Relaxed structures from a DFT study of Ga on Mo's site in MoTe2 (P63/mmc)

They can include metastable forms and reference structures, such as a clean host or a free molecule. Learned potentials proposed many of the starting structures, and made any amorphous part.

A periodic cell (GaMo17Te36, net moment 1 μB), relaxed in DD-RSH-CAM:
54
Lattice="10.6266 0 0 5.3133 9.2029 0 0 0 14.1809" pbc="T T T"
Te 1.847 0.863 1.718
Te 5.3 0.986 1.66
Te 10.53 4.246 1.711
Te 8.897 7.187 1.696
Te 12.355 7.173 1.67
Te 3.521 4.081 1.842
Te 7.075 4.094 1.76
Te 5.313 7.136 1.755
Te 8.94 1.064 2.123
Mo 3.649 1.925 3.545
Mo 6.874 2.059 3.545
Ga 11.563 2.595 3.545
Mo 5.357 5.133 3.545
Mo 8.786 5.254 3.546
Mo 12.341 5.262 3.545
Mo 7.163 8.041 3.545
Mo 14.088 7.984 3.546
Mo 10.65 8.206 3.545
Te 8.937 1.067 4.969
Te 3.521 4.081 5.249
Te 7.076 4.094 5.331
Te 5.314 7.135 5.337
Te 1.847 0.861 5.37
Te 5.298 0.984 5.43
Te 10.531 4.243 5.38
Te 8.898 7.186 5.394
Te 12.356 7.173 5.421
Te 3.536 2.044 8.859
Te 7.085 2.04 8.859
Te 10.619 2.042 8.858
Te 5.304 5.106 8.856
Te 8.846 5.109 8.862
Te 12.394 5.107 8.856
Te 7.075 8.174 8.861
Te 10.623 8.181 8.866
Te 14.166 8.184 8.857
Mo 1.769 1.025 10.634
Mo 5.314 1.03 10.636
Mo 8.858 1.025 10.634
Mo 3.54 4.09 10.634
Mo 7.08 4.089 10.635
Mo 10.626 4.091 10.635
Mo 5.31 7.156 10.634
Mo 8.853 7.158 10.634
Mo 12.403 7.157 10.633
Te 3.534 2.043 12.412
Te 7.086 2.04 12.412
Te 10.62 2.041 12.411
Te 5.304 5.106 12.413
Te 8.846 5.108 12.407
Te 12.394 5.108 12.41
Te 7.076 8.174 12.407
Te 10.625 8.177 12.403
Te 14.166 8.182 12.409

A periodic cell (GaMo17Te36, charge +1), relaxed in HSE06:
54
Lattice="10.6266 0 0 5.3133 9.2029 0 0 0 14.1809" pbc="T T T"
Te 1.86 0.84 1.749
Te 5.285 0.989 1.685
Te 10.514 4.269 1.743
Te 8.893 7.183 1.656
Te 12.353 7.16 1.696
Te 3.551 4.098 1.831
Te 7.082 4.09 1.754
Te 5.315 7.144 1.752
Te 8.935 1.062 2.136
Mo 3.644 1.971 3.545
Mo 6.879 2.074 3.546
Ga 11.538 2.58 3.543
Mo 5.386 5.15 3.545
Mo 12.379 5.234 3.545
Mo 8.719 5.311 3.547
Mo 7.184 7.959 3.542
Mo 14.104 7.981 3.547
Mo 10.608 8.181 3.545
Te 8.932 1.061 4.959
Te 1.86 0.839 5.338
Te 3.55 4.097 5.259
Te 7.082 4.09 5.337
Te 10.514 4.264 5.346
Te 5.317 7.144 5.338
Te 5.284 0.987 5.405
Te 8.891 7.185 5.434
Te 12.352 7.157 5.395
Te 3.536 2.045 8.866
Te 7.085 2.04 8.867
Te 10.62 2.042 8.866
Te 5.305 5.108 8.866
Te 8.847 5.109 8.87
Te 12.395 5.108 8.865
Te 7.075 8.175 8.87
Te 10.624 8.181 8.873
Te 14.166 8.184 8.866
Mo 1.769 1.026 10.635
Mo 5.314 1.03 10.635
Mo 8.859 1.026 10.635
Mo 3.54 4.09 10.634
Mo 7.082 4.089 10.634
Mo 10.628 4.09 10.634
Mo 5.31 7.157 10.635
Mo 8.854 7.159 10.634
Mo 12.403 7.157 10.634
Te 3.536 2.045 12.404
Te 7.086 2.04 12.404
Te 10.62 2.042 12.404
Te 5.305 5.107 12.403
Te 8.847 5.108 12.399
Te 12.395 5.108 12.403
Te 7.076 8.175 12.399
Te 10.626 8.178 12.395
Te 14.165 8.182 12.402

A periodic cell (GaMo17Te36, atomic moments summing to 2.5 μB), relaxed in HSE06:
54
Lattice="10.6266 0 0 5.3133 9.2029 0 0 0 14.1809" pbc="T T T"
Te 1.907 0.89 1.741
Te 5.355 0.993 1.675
Te 10.582 4.286 1.73
Te 8.913 7.2 1.686
Te 12.397 7.22 1.687
Te 3.509 4.069 1.83
Te 7.091 4.079 1.798
Te 5.311 7.151 1.786
Te 8.886 1.039 2.01
Mo 3.696 1.942 3.535
Ga 11.039 2.304 3.484
Mo 5.325 5.115 3.546
Mo 8.8 5.286 3.534
Mo 12.388 5.299 3.534
Mo 7.18 8.044 3.535
Mo 10.661 8.211 3.548
Mo 6.918 2.025 3.575
Mo 14.098 8.039 3.575
Te 8.783 0.977 5.242
Te 3.5 4.065 5.246
Te 1.849 0.906 5.285
Te 7.095 4.099 5.304
Te 10.567 4.225 5.293
Te 5.328 7.142 5.317
Te 5.309 0.985 5.432
Te 8.901 7.192 5.392
Te 12.368 7.18 5.42
Te 3.545 2.048 8.864
Te 7.092 2.047 8.864
Te 10.632 2.049 8.867
Te 5.315 5.113 8.865
Te 8.858 5.114 8.866
Te 12.402 5.113 8.864
Te 7.086 8.182 8.866
Te 10.631 8.185 8.871
Te 14.176 8.186 8.863
Mo 1.781 1.028 10.635
Mo 5.323 1.035 10.633
Mo 8.866 1.03 10.632
Mo 3.549 4.095 10.634
Mo 7.093 4.095 10.634
Mo 10.636 4.099 10.636
Mo 5.321 7.163 10.634
Mo 8.861 7.162 10.634
Mo 12.412 7.163 10.632
Te 3.547 2.048 12.405
Te 7.094 2.046 12.403
Te 10.631 2.047 12.403
Te 5.315 5.112 12.403
Te 8.856 5.114 12.403
Te 12.404 5.116 12.404
Te 7.086 8.18 12.403
Te 10.634 8.183 12.395
Te 14.175 8.186 12.402

A periodic cell (GaMo17Te36, charge -1, atomic moments summing to 1.8 μB), relaxed in HSE06:
54
Lattice="10.6266 0 0 5.3133 9.2029 0 0 0 14.1809" pbc="T T T"
Te 5.335 0.99 1.67
Te 8.892 7.188 1.688
Te 12.383 7.202 1.68
Te 1.865 0.945 1.788
Te 8.791 0.982 1.815
Te 3.498 4.064 1.838
Te 7.097 4.08 1.795
Te 10.605 4.22 1.788
Te 5.311 7.16 1.783
Mo 3.709 1.935 3.539
Mo 6.934 2.001 3.541
Ga 10.691 2.106 3.548
Mo 5.324 5.118 3.54
Mo 8.807 5.28 3.541
Mo 12.385 5.316 3.54
Mo 7.182 8.056 3.539
Mo 14.084 8.068 3.543
Mo 10.647 8.203 3.54
Te 3.498 4.064 5.24
Te 1.863 0.945 5.286
Te 8.784 0.979 5.278
Te 7.097 4.08 5.286
Te 10.604 4.223 5.297
Te 5.313 7.16 5.299
Te 5.333 0.988 5.411
Te 8.891 7.189 5.392
Te 12.381 7.199 5.402
Te 3.539 2.044 8.86
Te 7.085 2.043 8.86
Te 10.625 2.045 8.866
Te 5.309 5.11 8.866
Te 8.853 5.111 8.86
Te 12.395 5.109 8.859
Te 7.08 8.179 8.861
Te 10.625 8.181 8.872
Te 14.169 8.182 8.859
Mo 1.779 1.022 10.633
Mo 5.316 1.035 10.634
Mo 8.854 1.023 10.633
Mo 3.539 4.089 10.633
Mo 7.09 4.09 10.633
Mo 10.629 4.1 10.633
Mo 5.315 7.164 10.633
Mo 8.851 7.156 10.633
Mo 12.409 7.156 10.632
Te 3.538 2.043 12.407
Te 7.087 2.043 12.407
Te 10.625 2.044 12.4
Te 5.31 5.109 12.4
Te 8.852 5.11 12.405
Te 12.396 5.111 12.406
Te 7.081 8.179 12.406
Te 10.626 8.178 12.393
Te 14.168 8.181 12.406

A periodic cell (GaMo17Te36, charge -2, atomic moments summing to 0.9 μB), relaxed in HSE06 with forces of up to 0.13 eV/Å left:
54
Lattice="10.6266 0 0 5.3133 9.2029 0 0 0 14.1809" pbc="T T T"
Te 5.318 0.984 1.641
Te 8.894 7.194 1.684
Te 12.367 7.197 1.651
Te 1.84 0.947 1.801
Te 8.782 0.98 1.767
Te 3.469 4.048 1.847
Te 7.094 4.09 1.797
Te 10.593 4.206 1.789
Te 5.317 7.153 1.791
Mo 3.704 1.903 3.541
Mo 6.906 1.972 3.513
Ga 10.709 2.117 3.544
Mo 5.299 5.101 3.531
Mo 8.828 5.284 3.537
Mo 12.351 5.325 3.537
Mo 7.197 8.071 3.541
Mo 14.04 8.065 3.517
Mo 10.656 8.216 3.531
Te 8.825 1.004 5.204
Te 3.474 4.054 5.226
Te 1.867 0.942 5.303
Te 7.092 4.08 5.256
Te 10.602 4.223 5.305
Te 5.306 7.154 5.269
Te 5.344 0.987 5.415
Te 8.9 7.193 5.39
Te 12.378 7.212 5.404
Te 3.54 2.044 8.852
Te 7.088 2.043 8.853
Te 10.625 2.045 8.861
Te 5.308 5.109 8.859
Te 8.852 5.111 8.851
Te 12.395 5.111 8.851
Te 7.079 8.178 8.851
Te 10.625 8.182 8.866
Te 14.171 8.185 8.851
Mo 1.781 1.019 10.625
Mo 5.317 1.037 10.629
Mo 8.853 1.022 10.63
Mo 3.536 4.088 10.628
Mo 7.09 4.089 10.627
Mo 10.628 4.104 10.628
Mo 5.314 7.165 10.628
Mo 8.848 7.156 10.626
Mo 12.411 7.156 10.626
Te 3.536 2.042 12.405
Te 7.089 2.044 12.407
Te 10.627 2.045 12.395
Te 5.309 5.109 12.397
Te 8.851 5.111 12.403
Te 12.395 5.111 12.404
Te 7.081 8.18 12.404
Te 10.625 8.177 12.388
Te 14.169 8.182 12.405

A periodic cell (GaMo17Te36, charge -3), relaxed in HSE06:
54
Lattice="10.6266 0 0 5.3133 9.2029 0 0 0 14.1809" pbc="T T T"
Te 5.347 0.994 1.696
Te 12.405 7.184 1.707
Te 1.857 0.948 1.814
Te 8.805 0.971 1.828
Te 3.515 4.055 1.849
Te 7.107 4.096 1.798
Te 10.627 4.189 1.799
Te 5.343 7.137 1.798
Te 8.907 7.175 1.762
Mo 6.952 2.027 3.545
Mo 14.119 8.044 3.549
Mo 3.701 1.935 3.557
Ga 10.704 2.096 3.55
Mo 5.331 5.102 3.553
Mo 8.853 5.211 3.553
Mo 12.392 5.272 3.553
Mo 7.17 8.088 3.556
Mo 10.679 8.203 3.552
Te 8.822 0.978 5.246
Te 1.867 0.944 5.307
Te 3.514 4.059 5.26
Te 7.107 4.091 5.298
Te 10.63 4.187 5.311
Te 5.339 7.136 5.311
Te 8.91 7.173 5.345
Te 5.358 0.994 5.406
Te 12.407 7.186 5.395
Te 3.539 2.043 8.859
Te 7.088 2.042 8.86
Te 10.625 2.046 8.872
Te 5.31 5.111 8.869
Te 8.853 5.111 8.859
Te 12.394 5.11 8.858
Te 7.08 8.177 8.857
Te 10.625 8.181 8.877
Te 14.169 8.185 8.857
Mo 1.784 1.016 10.637
Mo 5.316 1.04 10.641
Mo 8.849 1.02 10.64
Mo 3.533 4.087 10.639
Mo 7.093 4.087 10.639
Mo 10.627 4.109 10.641
Mo 5.315 7.168 10.64
Mo 8.845 7.154 10.639
Mo 12.413 7.153 10.638
Te 3.536 2.042 12.42
Te 7.088 2.043 12.422
Te 10.626 2.044 12.406
Te 5.309 5.109 12.409
Te 8.85 5.112 12.419
Te 12.396 5.111 12.42
Te 7.082 8.18 12.42
Te 10.626 8.178 12.402
Te 14.168 8.184 12.42

A periodic cell (GaMo17Te36, charge -1), relaxed in HSE06:
54
Lattice="10.6266 0 0 5.3133 9.2029 0 0 0 14.1809" pbc="T T T"
Te 5.367 0.995 1.636
Te 12.4 7.231 1.633
Te 8.914 7.196 1.724
Te 1.876 0.94 1.793
Te 8.811 0.991 1.839
Te 3.432 4.027 1.845
Te 7.075 4.099 1.801
Te 10.617 4.237 1.796
Te 5.312 7.137 1.796
Mo 3.758 1.893 3.538
Mo 6.913 2.012 3.54
Mo 5.263 5.082 3.54
Mo 8.802 5.24 3.541
Mo 12.381 5.385 3.536
Mo 14.06 8.039 3.545
Mo 7.156 8.068 3.536
Mo 10.703 8.227 3.539
Ga 10.675 2.097 3.561
Te 3.43 4.027 5.231
Te 1.879 0.938 5.283
Te 8.797 0.982 5.264
Te 7.074 4.1 5.279
Te 10.613 4.244 5.291
Te 5.315 7.136 5.285
Te 5.367 0.994 5.443
Te 8.912 7.199 5.354
Te 12.396 7.223 5.447
Te 3.54 2.043 8.86
Te 7.088 2.045 8.86
Te 10.627 2.046 8.865
Te 5.307 5.108 8.865
Te 8.851 5.111 8.858
Te 12.395 5.111 8.86
Te 7.08 8.177 8.86
Te 10.624 8.182 8.874
Te 14.172 8.184 8.857
Mo 1.78 1.02 10.632
Mo 5.318 1.036 10.634
Mo 8.857 1.024 10.632
Mo 3.537 4.088 10.633
Mo 7.089 4.09 10.632
Mo 10.627 4.102 10.633
Mo 5.314 7.162 10.633
Mo 8.85 7.156 10.633
Mo 12.411 7.158 10.631
Te 3.538 2.042 12.407
Te 7.09 2.045 12.407
Te 10.627 2.045 12.4
Te 5.307 5.108 12.401
Te 8.85 5.11 12.406
Te 12.396 5.112 12.405
Te 7.08 8.177 12.407
Te 10.627 8.178 12.391
Te 14.172 8.183 12.405

A periodic cell (GaMo17Te36, charge +1, atomic moments summing to 1.8 μB), relaxed in HSE06:
54
Lattice="10.6266 0 0 5.3133 9.2029 0 0 0 14.1809" pbc="T T T"
Te 5.312 0.988 1.65
Te 1.855 0.866 1.739
Te 10.539 4.254 1.732
Te 8.917 7.2 1.719
Te 12.369 7.181 1.656
Te 3.505 4.067 1.822
Te 7.069 4.101 1.776
Te 5.314 7.128 1.772
Te 8.912 1.054 2.14
Mo 3.672 1.938 3.545
Mo 6.844 2.054 3.545
Ga 11.508 2.563 3.544
Mo 5.303 5.102 3.545
Mo 8.794 5.252 3.545
Mo 12.376 5.276 3.544
Mo 14.064 7.964 3.546
Mo 7.158 8.055 3.545
Mo 10.693 8.224 3.545
Te 8.91 1.055 4.952
Te 3.504 4.067 5.268
Te 7.069 4.1 5.314
Te 5.315 7.127 5.32
Te 1.856 0.865 5.35
Te 5.313 0.986 5.44
Te 10.54 4.251 5.357
Te 8.917 7.197 5.371
Te 12.369 7.178 5.434
Te 3.537 2.045 8.868
Te 7.086 2.042 8.867
Te 10.62 2.042 8.867
Te 5.305 5.108 8.866
Te 8.847 5.11 8.869
Te 12.394 5.108 8.866
Te 7.076 8.175 8.869
Te 10.624 8.181 8.874
Te 14.168 8.184 8.866
Mo 1.769 1.025 10.634
Mo 5.316 1.03 10.635
Mo 8.859 1.026 10.634
Mo 3.541 4.091 10.634
Mo 7.082 4.09 10.634
Mo 10.626 4.091 10.635
Mo 5.311 7.157 10.634
Mo 8.854 7.159 10.634
Mo 12.404 7.159 10.633
Te 3.536 2.044 12.402
Te 7.087 2.042 12.404
Te 10.62 2.041 12.402
Te 5.305 5.107 12.404
Te 8.847 5.109 12.4
Te 12.395 5.109 12.401
Te 7.078 8.174 12.4
Te 10.626 8.178 12.395
Te 14.167 8.183 12.402

A periodic cell (GaMo17Te36, atomic moments summing to 0.9 μB), relaxed in HSE06:
54
Lattice="10.6266 0 0 5.3133 9.2029 0 0 0 14.1809" pbc="T T T"
Te 1.844 0.866 1.736
Te 5.297 0.987 1.673
Te 10.531 4.243 1.728
Te 8.896 7.186 1.709
Te 12.356 7.171 1.683
Te 3.523 4.083 1.841
Te 7.075 4.095 1.769
Te 5.314 7.134 1.762
Te 8.941 1.065 2.144
Mo 3.647 1.934 3.545
Mo 6.872 2.064 3.545
Ga 11.568 2.598 3.544
Mo 5.354 5.131 3.545
Mo 8.784 5.25 3.545
Mo 12.349 5.257 3.544
Mo 7.157 8.04 3.544
Mo 14.093 7.979 3.545
Mo 10.65 8.205 3.545
Te 8.939 1.067 4.947
Te 3.523 4.083 5.248
Te 7.075 4.095 5.321
Te 5.315 7.133 5.328
Te 1.844 0.864 5.352
Te 5.295 0.986 5.417
Te 10.532 4.241 5.362
Te 8.896 7.185 5.381
Te 12.357 7.17 5.407
Te 3.536 2.044 8.865
Te 7.085 2.041 8.867
Te 10.62 2.042 8.866
Te 5.304 5.107 8.864
Te 8.847 5.109 8.868
Te 12.393 5.108 8.864
Te 7.076 8.175 8.868
Te 10.623 8.18 8.871
Te 14.166 8.183 8.865
Mo 1.769 1.024 10.634
Mo 5.313 1.029 10.636
Mo 8.858 1.025 10.635
Mo 3.539 4.09 10.635
Mo 7.081 4.09 10.635
Mo 10.626 4.091 10.635
Mo 5.311 7.156 10.635
Mo 8.853 7.159 10.634
Mo 12.401 7.157 10.633
Te 3.535 2.043 12.405
Te 7.085 2.041 12.404
Te 10.62 2.041 12.404
Te 5.305 5.106 12.405
Te 8.846 5.108 12.402
Te 12.394 5.109 12.404
Te 7.077 8.175 12.402
Te 10.624 8.177 12.398
Te 14.165 8.182 12.403

A periodic cell (GaMo17Te36, charge +1), relaxed in DD-RSH-CAM:
54
Lattice="10.6266 0 0 5.3133 9.2029 0 0 0 14.1809" pbc="T T T"
Te 1.86 0.838 1.738
Te 5.289 0.988 1.677
Te 7.081 4.089 1.747
Te 10.512 4.275 1.727
Te 5.315 7.141 1.742
Te 8.893 7.183 1.65
Te 12.355 7.165 1.689
Te 3.545 4.095 1.83
Te 8.934 1.06 2.117
Mo 3.645 1.963 3.545
Mo 6.884 2.073 3.545
Ga 11.532 2.584 3.546
Mo 5.385 5.147 3.545
Mo 12.372 5.241 3.545
Mo 8.718 5.309 3.547
Mo 7.182 7.957 3.542
Mo 14.109 7.984 3.547
Mo 10.608 8.181 3.545
Te 8.931 1.059 4.978
Te 3.545 4.095 5.261
Te 7.082 4.089 5.344
Te 5.317 7.14 5.347
Te 1.862 0.835 5.352
Te 5.289 0.986 5.413
Te 10.512 4.272 5.365
Te 8.891 7.185 5.439
Te 12.355 7.163 5.402
Te 3.537 2.045 8.861
Te 7.086 2.039 8.862
Te 10.62 2.042 8.859
Te 5.305 5.107 8.86
Te 8.847 5.109 8.867
Te 12.395 5.108 8.859
Te 7.074 8.176 8.867
Te 10.624 8.182 8.87
Te 14.166 8.184 8.859
Mo 1.769 1.028 10.634
Mo 5.315 1.032 10.635
Mo 8.86 1.026 10.634
Mo 3.541 4.091 10.634
Mo 7.081 4.088 10.635
Mo 10.629 4.09 10.634
Mo 5.309 7.157 10.634
Mo 8.854 7.159 10.634
Mo 12.405 7.157 10.633
Te 3.536 2.045 12.409
Te 7.087 2.039 12.409
Te 10.621 2.042 12.409
Te 5.305 5.106 12.408
Te 8.847 5.107 12.402
Te 12.396 5.108 12.407
Te 7.076 8.174 12.402
Te 10.627 8.178 12.398
Te 14.165 8.183 12.407

A periodic cell (GaMo17Te36, atomic moments summing to 2.7 μB), relaxed in DD-RSH-CAM with forces of up to 0.16 eV/Å left:
54
Lattice="10.6266 0 0 5.3133 9.2029 0 0 0 14.1809" pbc="T T T"
Te 1.905 0.891 1.741
Te 5.356 0.992 1.659
Te 10.578 4.267 1.741
Te 8.905 7.195 1.674
Te 12.392 7.222 1.673
Te 3.502 4.068 1.833
Te 7.087 4.076 1.786
Te 5.302 7.155 1.776
Te 8.909 1.052 2.003
Mo 3.705 1.931 3.539
Ga 11.073 2.299 3.537
Mo 5.328 5.12 3.543
Mo 8.793 5.286 3.537
Mo 12.378 5.31 3.538
Mo 7.179 8.042 3.536
Mo 10.656 8.211 3.544
Mo 6.924 2.02 3.571
Mo 14.094 8.049 3.571
Te 3.496 4.065 5.243
Te 1.877 0.887 5.323
Te 8.786 0.979 5.257
Te 7.088 4.095 5.31
Te 10.562 4.242 5.321
Te 5.318 7.144 5.321
Te 5.317 0.982 5.445
Te 8.895 7.188 5.402
Te 12.364 7.188 5.431
Te 3.544 2.048 8.855
Te 7.093 2.048 8.854
Te 10.632 2.049 8.857
Te 5.314 5.112 8.855
Te 8.858 5.114 8.857
Te 12.401 5.113 8.854
Te 7.085 8.182 8.858
Te 10.631 8.185 8.864
Te 14.176 8.187 8.853
Mo 1.781 1.029 10.631
Mo 5.324 1.037 10.629
Mo 8.866 1.03 10.628
Mo 3.548 4.095 10.629
Mo 7.092 4.095 10.629
Mo 10.635 4.099 10.632
Mo 5.32 7.163 10.629
Mo 8.86 7.163 10.63
Mo 12.413 7.163 10.628
Te 3.546 2.048 12.405
Te 7.095 2.047 12.404
Te 10.63 2.047 12.404
Te 5.314 5.112 12.404
Te 8.855 5.113 12.402
Te 12.404 5.115 12.404
Te 7.085 8.18 12.402
Te 10.634 8.183 12.394
Te 14.175 8.187 12.403

A periodic cell (GaMo17Te36, charge -1, atomic moments summing to 1.8 μB), relaxed in DD-RSH-CAM with forces of up to 0.12 eV/Å left:
54
Lattice="10.6266 0 0 5.3133 9.2029 0 0 0 14.1809" pbc="T T T"
Te 5.337 0.987 1.659
Te 8.887 7.183 1.681
Te 12.377 7.207 1.666
Te 1.871 0.94 1.773
Te 8.794 0.982 1.796
Te 3.495 4.064 1.844
Te 7.096 4.074 1.788
Te 10.603 4.225 1.773
Te 5.303 7.165 1.778
Mo 3.715 1.919 3.541
Mo 6.943 1.991 3.542
Ga 10.715 2.107 3.544
Mo 5.335 5.125 3.541
Mo 8.807 5.278 3.542
Mo 12.372 5.33 3.541
Mo 7.188 8.056 3.54
Mo 14.074 8.08 3.543
Mo 10.646 8.204 3.541
Te 3.495 4.064 5.237
Te 1.869 0.94 5.304
Te 8.788 0.98 5.295
Te 7.096 4.074 5.295
Te 10.603 4.226 5.312
Te 5.305 7.165 5.304
Te 5.336 0.986 5.424
Te 8.886 7.183 5.401
Te 12.376 7.204 5.417
Te 3.539 2.045 8.855
Te 7.085 2.043 8.854
Te 10.625 2.045 8.861
Te 5.309 5.11 8.86
Te 8.853 5.11 8.854
Te 12.395 5.11 8.853
Te 7.079 8.18 8.856
Te 10.623 8.181 8.869
Te 14.168 8.183 8.853
Mo 1.78 1.022 10.632
Mo 5.316 1.036 10.634
Mo 8.855 1.024 10.632
Mo 3.539 4.09 10.632
Mo 7.089 4.09 10.632
Mo 10.629 4.101 10.633
Mo 5.314 7.164 10.633
Mo 8.849 7.156 10.632
Mo 12.409 7.156 10.631
Te 3.538 2.044 12.412
Te 7.087 2.043 12.412
Te 10.625 2.044 12.404
Te 5.31 5.109 12.405
Te 8.852 5.109 12.409
Te 12.397 5.11 12.41
Te 7.08 8.179 12.41
Te 10.625 8.177 12.396
Te 14.168 8.182 12.41

A periodic cell (GaMo17Te36, charge -2, atomic moments summing to 0.9 μB), relaxed in DD-RSH-CAM with forces of up to 0.15 eV/Å left:
54
Lattice="10.6266 0 0 5.3133 9.2029 0 0 0 14.1809" pbc="T T T"
Te 5.319 0.982 1.637
Te 12.361 7.197 1.643
Te 8.895 7.192 1.667
Te 1.845 0.942 1.785
Te 8.789 0.983 1.754
Te 3.469 4.049 1.841
Te 7.096 4.086 1.801
Te 10.59 4.217 1.773
Te 5.314 7.159 1.797
Mo 3.702 1.903 3.541
Mo 6.912 1.951 3.519
Ga 10.714 2.115 3.543
Mo 5.294 5.099 3.534
Mo 8.835 5.295 3.538
Mo 12.351 5.324 3.539
Mo 7.219 8.071 3.541
Mo 14.018 8.078 3.522
Mo 10.647 8.209 3.533
Te 8.828 1.005 5.237
Te 3.472 4.052 5.235
Te 1.868 0.938 5.314
Te 7.094 4.076 5.258
Te 10.6 4.233 5.322
Te 5.305 7.161 5.267
Te 5.341 0.983 5.425
Te 8.9 7.191 5.409
Te 12.371 7.211 5.418
Te 3.54 2.044 8.845
Te 7.088 2.043 8.845
Te 8.852 5.109 8.844
Te 12.395 5.11 8.843
Te 7.078 8.178 8.844
Te 14.17 8.186 8.843
Te 10.625 2.045 8.854
Te 5.308 5.109 8.851
Te 10.624 8.182 8.862
Mo 1.782 1.02 10.624
Mo 5.318 1.037 10.628
Mo 8.853 1.023 10.628
Mo 3.538 4.089 10.626
Mo 7.09 4.09 10.625
Mo 10.628 4.104 10.626
Mo 5.314 7.165 10.626
Mo 8.848 7.155 10.624
Mo 12.412 7.157 10.624
Te 3.537 2.043 12.407
Te 7.089 2.044 12.411
Te 10.627 2.045 12.397
Te 5.309 5.109 12.4
Te 8.851 5.11 12.406
Te 12.396 5.11 12.407
Te 7.08 8.18 12.406
Te 10.625 8.177 12.389
Te 14.17 8.183 12.408

A periodic cell (GaMo17Te36, charge -3), relaxed in DD-RSH-CAM with forces of up to 0.20 eV/Å left:
54
Lattice="10.6266 0 0 5.3133 9.2029 0 0 0 14.1809" pbc="T T T"
Te 5.348 0.99 1.687
Te 12.402 7.188 1.699
Te 1.873 0.937 1.791
Te 8.82 0.98 1.829
Te 3.507 4.052 1.846
Te 7.102 4.092 1.795
Te 10.624 4.204 1.782
Te 5.337 7.135 1.793
Te 8.901 7.172 1.753
Mo 6.95 2.021 3.545
Ga 10.754 2.115 3.541
Mo 3.702 1.928 3.555
Mo 5.326 5.1 3.552
Mo 8.85 5.212 3.552
Mo 12.385 5.277 3.552
Mo 14.113 8.045 3.55
Mo 7.168 8.086 3.555
Mo 10.672 8.199 3.552
Te 8.841 0.989 5.241
Te 1.878 0.936 5.321
Te 3.507 4.056 5.261
Te 7.103 4.088 5.301
Te 10.626 4.196 5.322
Te 5.335 7.133 5.315
Te 5.358 0.991 5.415
Te 8.903 7.171 5.353
Te 12.404 7.189 5.404
Te 3.537 2.043 8.854
Te 7.088 2.042 8.856
Te 10.624 2.046 8.869
Te 5.309 5.11 8.864
Te 8.852 5.111 8.854
Te 12.393 5.109 8.853
Te 7.079 8.177 8.852
Te 10.624 8.181 8.876
Te 14.169 8.185 8.852
Mo 1.784 1.015 10.638
Mo 5.315 1.042 10.642
Mo 8.848 1.02 10.641
Mo 3.533 4.086 10.641
Mo 7.092 4.087 10.64
Mo 10.626 4.109 10.642
Mo 5.314 7.168 10.641
Mo 8.843 7.154 10.64
Mo 12.413 7.152 10.639
Te 3.534 2.042 12.428
Te 7.088 2.042 12.43
Te 10.626 2.044 12.412
Te 5.309 5.109 12.416
Te 8.849 5.111 12.427
Te 12.395 5.11 12.427
Te 7.081 8.18 12.427
Te 10.625 8.178 12.406
Te 14.168 8.184 12.426

A periodic cell (GaMo17Te36, charge -1), relaxed in DD-RSH-CAM with forces of up to 0.17 eV/Å left:
54
Lattice="10.6266 0 0 5.3133 9.2029 0 0 0 14.1809" pbc="T T T"
Te 5.368 0.993 1.632
Te 12.396 7.236 1.63
Te 8.909 7.191 1.717
Te 1.9 0.922 1.764
Te 8.825 1.002 1.834
Te 3.425 4.024 1.843
Te 7.066 4.097 1.798
Te 10.613 4.252 1.775
Te 5.304 7.136 1.795
Mo 3.756 1.888 3.539
Mo 6.915 2.009 3.541
Ga 10.74 2.111 3.535
Mo 5.255 5.08 3.542
Mo 8.796 5.237 3.542
Mo 12.373 5.388 3.536
Mo 14.055 8.047 3.546
Mo 7.153 8.065 3.538
Mo 10.694 8.226 3.542
Te 3.421 4.024 5.236
Te 1.889 0.928 5.3
Te 8.825 1 5.255
Te 7.066 4.097 5.285
Te 10.609 4.242 5.299
Te 5.307 7.136 5.291
Te 8.906 7.192 5.364
Te 5.368 0.994 5.452
Te 12.392 7.226 5.454
Te 3.539 2.042 8.856
Te 7.087 2.045 8.856
Te 10.626 2.045 8.861
Te 5.306 5.108 8.861
Te 8.85 5.111 8.854
Te 12.394 5.11 8.855
Te 7.079 8.177 8.856
Te 10.623 8.182 8.873
Te 14.172 8.185 8.853
Mo 1.78 1.019 10.633
Mo 5.317 1.038 10.636
Mo 8.856 1.024 10.633
Mo 3.536 4.088 10.634
Mo 7.088 4.091 10.633
Mo 10.626 4.102 10.634
Mo 5.314 7.162 10.634
Mo 8.848 7.155 10.634
Mo 12.411 7.158 10.632
Te 3.537 2.042 12.414
Te 7.09 2.045 12.414
Te 10.626 2.045 12.406
Te 5.306 5.108 12.407
Te 8.849 5.11 12.412
Te 12.394 5.112 12.411
Te 7.08 8.177 12.414
Te 10.626 8.177 12.395
Te 14.171 8.184 12.412

A periodic cell (GaMo17Te36, charge +1, atomic moments summing to 1.8 μB), relaxed in DD-RSH-CAM with forces of up to 0.13 eV/Å left:
54
Lattice="10.6266 0 0 5.3133 9.2029 0 0 0 14.1809" pbc="T T T"
Te 5.314 0.989 1.642
Te 1.855 0.864 1.726
Te 10.536 4.257 1.717
Te 8.919 7.2 1.715
Te 12.372 7.182 1.65
Te 3.502 4.065 1.82
Te 7.068 4.099 1.769
Te 5.314 7.127 1.765
Te 8.907 1.053 2.121
Mo 3.671 1.934 3.546
Mo 6.848 2.054 3.545
Ga 11.498 2.561 3.546
Mo 5.305 5.102 3.545
Mo 8.796 5.252 3.545
Mo 12.372 5.276 3.545
Mo 14.069 7.968 3.547
Mo 7.157 8.056 3.545
Mo 10.693 8.225 3.545
Te 8.905 1.053 4.972
Te 3.502 4.065 5.271
Te 7.069 4.098 5.321
Te 5.315 7.125 5.327
Te 1.856 0.862 5.365
Te 5.315 0.987 5.448
Te 10.537 4.255 5.374
Te 8.919 7.199 5.376
Te 12.371 7.18 5.441
Te 3.538 2.045 8.863
Te 7.087 2.042 8.861
Te 10.62 2.042 8.86
Te 5.305 5.107 8.86
Te 8.847 5.11 8.865
Te 12.395 5.109 8.861
Te 7.076 8.174 8.865
Te 10.625 8.182 8.871
Te 14.169 8.185 8.859
Mo 1.769 1.026 10.634
Mo 5.317 1.032 10.635
Mo 8.86 1.027 10.634
Mo 3.542 4.092 10.634
Mo 7.081 4.09 10.634
Mo 10.627 4.091 10.634
Mo 5.311 7.156 10.634
Mo 8.855 7.159 10.634
Mo 12.406 7.159 10.633
Te 3.536 2.044 12.407
Te 7.089 2.042 12.409
Te 10.62 2.041 12.408
Te 5.305 5.107 12.409
Te 8.846 5.109 12.403
Te 12.396 5.109 12.405
Te 7.077 8.174 12.403
Te 10.627 8.178 12.397
Te 14.168 8.184 12.407
